## CrO2F2 (P21/c), S substituting for O (site 1 of 2), 1 in 16
r2SCAN+rVV10 results
remark: doubtful: a label or description may not fit the structure that was computed
a: 7.982 Å
b lattice parameter: 4.280 Å
cell parameter along the c axis: 8.344 Å
avg. dopant–NN distance: 1.976 Å
lattice volume change on a per-atom basis: 3.788 %

## Ti3Pt (Pm-3n, #223), gallium-on-titanium substitution, 1 out of 24
r2SCAN meta-GGA results
a: 5.018 Å
average nearest-neighbor distance at the 14-coordinate dopant site: 2.916 Å
lattice volume change on a per-atom basis: -0.305 %

## YSc4InN6 (P3m1, #156), titanium-on-scandium substitution (site 3 of 4), 1 out of 12
r2SCAN meta-GGA results
a: 3.243 Å
cell parameter along the c axis: 15.78 Å
average nearest-neighbor distance at the 6-coordinate dopant site: 2.188 Å
lattice volume change on a per-atom basis: -1.208 %

## MgTe (Cmc2_1, #36)
HSE06 hybrid DFT results
a: 4.574 Å
b lattice parameter: 7.918 Å
cell parameter along the c axis: 7.440 Å
ρ_calc: 3.744 g/cm^3
mean NN distance: 2.795 Å
average nearest-neighbor distance around Te (CN = 4): 2.797 Å
measured: MgTe (wurtzite, P63mc): density = 3.85 g/cm³

## Pb2SSe (Cm, #8), arsenic-on-sulfur substitution (site 3 of 3), x_As = 16.7%
r2SCAN meta-GGA results
remark: doubtful: the k-mesh, or the interpolation on it, may be too coarse
a: 14.26 Å
b lattice parameter: 4.278 Å
cell parameter along the c axis: 12.13 Å

## Fe3Pt2Ni (C2/m, #12)
DFT (PBEsol) results
a: 12.88 Å
b lattice parameter: 2.645 Å
cell parameter along the c axis: 4.499 Å
ρ_calc: 13.42 g/cm^3
mean NN distance: 2.539 Å
∠(a, c) of the conventional cell: 95.74 deg

## Sc2GaAl2N5 (R-3m, #166), carbon-on-nitrogen substitution (next to 3 Ga and 3 Sc), x_C = 20%
r2SCAN meta-GGA results
a: 3.031 Å
cell parameter along the c axis: 37.64 Å
average nearest-neighbor distance at the 6-coordinate dopant site: 2.235 Å
lattice volume change on a per-atom basis: 2.561 %

## Pd8AuSn6 (R-3, #148), platinum-on-palladium substitution (12-fold site), 1 out of 16
r2SCAN meta-GGA results
a: 7.807 Å
cell parameter along the c axis: 16.46 Å
average nearest-neighbor distance at the 12-coordinate dopant site: 2.972 Å
lattice volume change on a per-atom basis: -0.011 %

## B2 VRu (Pm-3m), Sc substituting for V, 1 in 16
r2SCAN meta-GGA results
a: 2.999 Å
average nearest-neighbor distance at the 8-coordinate dopant site: 2.668 Å
lattice volume change on a per-atom basis: 1.238 %

## Mg2Rh5GaB2 (P4/mbm, #127)
r2SCAN meta-GGA results
a: 9.337 Å
cell parameter along the c axis: 2.909 Å

## ilmenite NiTiO3 (R-3, #148), bismuth-on-titanium substitution, x_Bi = 25%
DFT (PBEsol) results
remark: not the ground state
a: 5.116 Å
cell parameter along the c axis: 13.63 Å
average nearest-neighbor distance at the 6-coordinate dopant site: 2.345 Å
lattice volume change on a per-atom basis: 5.200 %

## alpha-SrSiO3 (C2/c)
HSE06 hybrid DFT results
a: 12.37 Å
b lattice parameter: 7.168 Å
cell parameter along the c axis: 10.90 Å
∠(a, c) of the conventional cell: 111.6 deg
measured: a = 12.305, b = 7.129, c = 10.861 Å (single crystal, single-crystal diffraction, on the paper's own axes)

## ScGaAlInN4 (Pm, #6), cadmium-on-scandium substitution, 1 out of 4
r2SCAN meta-GGA results
a: 5.488 Å
b lattice parameter: 3.321 Å
cell parameter along the c axis: 5.692 Å
average nearest-neighbor distance at the 4-coordinate dopant site: 2.195 Å
lattice volume change on a per-atom basis: 0.602 %

## CaMg2Co9 (C2/m, #12), zinc-on-magnesium substitution, 1 out of 6
DFT (PBEsol) results
a: 8.337 Å
b lattice parameter: 4.813 Å
cell parameter along the c axis: 8.202 Å
average nearest-neighbor distance at the 16-coordinate dopant site: 2.834 Å
lattice volume change on a per-atom basis: -0.710 %

## Ta5Al6 (Cmmm, #65)
r2SCAN meta-GGA results
a: 4.438 Å
b lattice parameter: 28.54 Å
cell parameter along the c axis: 2.851 Å
ρ_calc: 9.810 g/cm^3
mean NN distance: 2.650 Å
average nearest-neighbor distance around Ta (CN = 13): 2.920 Å

## CoAg2Cu2 (I4/mmm)
r2SCAN meta-GGA results
a: 2.771 Å
cell parameter along the c axis: 18.03 Å
ρ_calc: 9.634 g/cm^3
mean NN distance: 2.578 Å
closest atom–atom distance: 2.487 Å

## Rh3CoAl4 (P4/mmm, #123)
r2SCAN meta-GGA results
a: 2.954 Å
cell parameter along the c axis: 11.71 Å

## AgCrTiS4 (P2, #3)
r2SCAN meta-GGA results
a: 5.997 Å
b lattice parameter: 6.937 Å
cell parameter along the c axis: 6.454 Å

## D019 MoIr3
r2SCAN meta-GGA results
a: 5.503 Å
cell parameter along the c axis: 4.387 Å
ρ_calc: 19.41 g/cm^3
mean NN distance: 2.707 Å
closest atom–atom distance: 2.707 Å
measured: a = 5.487, c = 4.385 Å (polycrystal, X-ray powder diffraction)

## InGa2AlP4 (Amm2)
r2SCAN meta-GGA results
a: 3.932 Å
b lattice parameter: 7.867 Å
cell parameter along the c axis: 22.31 Å

## MoVS3Se, atomically thin sheet
r2SCAN meta-GGA results
a: 3.221 Å
b lattice parameter: 5.599 Å
separation of the outermost nuclei along the surface normal: 3.170 Å

## Hf5GaSb3 (P6_3/mcm, #193), bismuth-on-antimony substitution, 1 out of 12
r2SCAN meta-GGA results
a: 8.600 Å
cell parameter along the c axis: 5.769 Å
average nearest-neighbor distance at the 13-coordinate dopant site: 3.200 Å
lattice volume change on a per-atom basis: 0.503 %

## La2GeI2 (R-3m, #166), tellurium-on-iodine substitution, x_Te = 25%
rev-vdW-DF2 results
a: 4.424 Å
cell parameter along the c axis: 32.42 Å
average nearest-neighbor distance at the 3-coordinate dopant site: 3.134 Å
lattice volume change on a per-atom basis: -1.193 %

## Au3Ag7Ga (P3, #143), nickel-on-silver substitution (next to 7 Ag, 2 Au and 2 Ga), 1 out of 21
r2SCAN meta-GGA results
a: 5.722 Å
cell parameter along the c axis: 6.955 Å
average nearest-neighbor distance at the 11-coordinate dopant site: 2.764 Å
lattice volume change on a per-atom basis: -1.306 %